Calculated properties

compound	space group	system	theory	remark	result	measured
orthorhombic Zr$_3$Ni$_4$Ge$_2$Si$_2$	Immm	-	r²SCAN	-	lattice constant a 3.872 Å; b 6.433 Å; cell length c 12.83 Å; mass per unit volume 7.377 g/cc; average nearest-neighbour interatomic distance 2.473 Å; mean Zr–neighbor distance (6 nearest neighbors) 2.772 Å	-
MgLa2MnC	P4/mmm	Ge substituting for C, 1 in 6	r²SCAN	-	lattice constant a 5.565 Å; cell length c 4.039 Å; average bond length at the dopant site (2 nearest neighbors) 2.346 Å; change in cell volume per atom 5.851 %	-
orthorhombic barium gallium germanide (Ba$_3$Ga$_2$Ge$_2$)	Immm	-	r²SCAN	-	lattice constant a 4.331 Å; b 5.089 Å; cell length c 19.83 Å	-
monoclinic Al$_5$As$_4$Sb	Cm	-	r²SCAN	-	lattice constant a 13.54 Å; b 4.084 Å; cell length c 10.01 Å	-
monoclinic silver bismuth oxide (Ag$_2$BiO$_3$)	Pc	-	GGA-PBEsol	-	lattice constant a 6.041 Å; b 6.246 Å; cell length c 11.29 Å; mass per unit volume 8.722 g/cc; average nearest-neighbour interatomic distance 2.130 Å; conventional unit cell angle β 122.3 °	a = 5.955, b = 6.31 Å (diffraction, on the paper's own axes)
monoclinic Cd$_3$Zn$_5$Se$_4$Te$_4$	Cm	indium-for-cadmium substitution (In$_{Cd}$) (site 1 of 3), 1 out of 9	r²SCAN	-	lattice constant a 7.409 Å; b 4.277 Å; cell length c 28.45 Å; average bond length at the dopant site (4 nearest neighbors) 2.769 Å; change in cell volume per atom 0.546 %	-
γ-GaSe	R3m	tantalum-for-selenium substitution (Ta$_{Se}$) (site 1 of 2), 12.5% Ta substitution	rev-vdW-DF2	-	lattice constant a 3.834 Å; cell length c 22.21 Å; average bond length at the dopant site (3 nearest neighbors) 2.679 Å; change in cell volume per atom -5.421 %	-
full-Heusler MnCo$_2$Al	-	iron-for-manganese substitution (Fe$_{Mn}$), 1 out of 8	GGA-PBEsol	-	lattice constant a 5.625 Å; average bond length at the dopant site (8 nearest neighbors) 2.425 Å; change in cell volume per atom -0.012 %	-
orthorhombic scandium silver zinc fluoride (ScAg$_2$ZnF$_7$)	Imm2	cadmium-for-zinc substitution (Cd$_{Zn}$), 1 out of 4	GGA-PBEsol	-	lattice constant a 7.498 Å; b 10.76 Å; cell length c 7.766 Å; average bond length at the dopant site (6 nearest neighbors) 2.199 Å; change in cell volume per atom 2.104 %	-
tetragonal Ta-Pt compound TaPt$_8$	I4/mmm	-	GGA-PBEsol	-	lattice constant a 8.351 Å; cell length c 3.912 Å; mass per unit volume 21.20 g/cc; average nearest-neighbour interatomic distance 2.736 Å; mean Pt–neighbor distance (12 nearest neighbors) 2.782 Å	-
HfTi2SiC4	P3m1	-	HSE	-	lattice constant a 3.366 Å; cell length c 10.54 Å; mass per unit volume 5.622 g/cc; average nearest-neighbour interatomic distance 1.980 Å; minimum nearest-neighbour distance 1.848 Å	-
cubic cesium sodium vanadium chloride (Cs$_2$NaVCl$_6$)	Fm$\bar{3}$m	-	r²SCAN	-	lattice constant a 10.34 Å	a = 10.35 Å (296 K, diffraction)
monoclinic Ca-Au-Sn compound CaAu$_3$Sn$_3$	P2$_1$/m	-	r²SCAN	-	lattice constant a 8.514 Å; b 4.688 Å; cell length c 9.287 Å; mass per unit volume 9.876 g/cc; average nearest-neighbour interatomic distance 2.827 Å; conventional unit cell angle β 116.4 °	-
rhombohedral cesium potassium indium chloride (CsK$_2$InCl$_6$)	R3	-	HSE	-	lattice constant a 7.744 Å; cell length c 20.38 Å	-
cubic barium cobalt platinum oxide (Ba$_2$CoPtO$_6$)	Fm$\bar{3}$m	-	r²SCAN	not the ground state	lattice constant a 8.009 Å	-
rhombohedral lithium lanthanum iron oxide (LiLa$_2$FeO$_6$)	R$\bar{3}$	vanadium-for-lithium substitution, 1 out of 4	r²SCAN	not the ground state	lattice constant a 5.497 Å; cell length c 13.21 Å; average bond length at the dopant site (6 nearest neighbors) 1.870 Å; change in cell volume per atom 2.796 %	-